Computed values

Q: What does LDA give for a film, in (110) orientation, of PtAl (roughly 9 Å in thickness, outermost Al sites occupied by Ga)?
A: The density of states within about 0.2 eV of the Fermi level is 0.441 states/eV per atom.

Q: What does WC give for the (100) surface of BeCdSe2 (Pmn21) (11.7 Å film)?
A: The ionization potential is 5.85 eV.

Task: estimate the PBEsol result for rhombohedral AgAlSe2 (R-3m, No. 166).
Answer: computed band gap 0.89 eV
When AgAlSe2 (I-42d) is measured, the band gap is 2.7 eV (powder, diffuse reflectance).

Task: estimate the PBEsol result for triclinic TiAl7O12 (P1, No. 1).
Answer: largest spin moment on one atom 0.850 μB and energy of mixing from Al2O3 and Ti2O3 in the Pbcn structure 39.02 meV/atom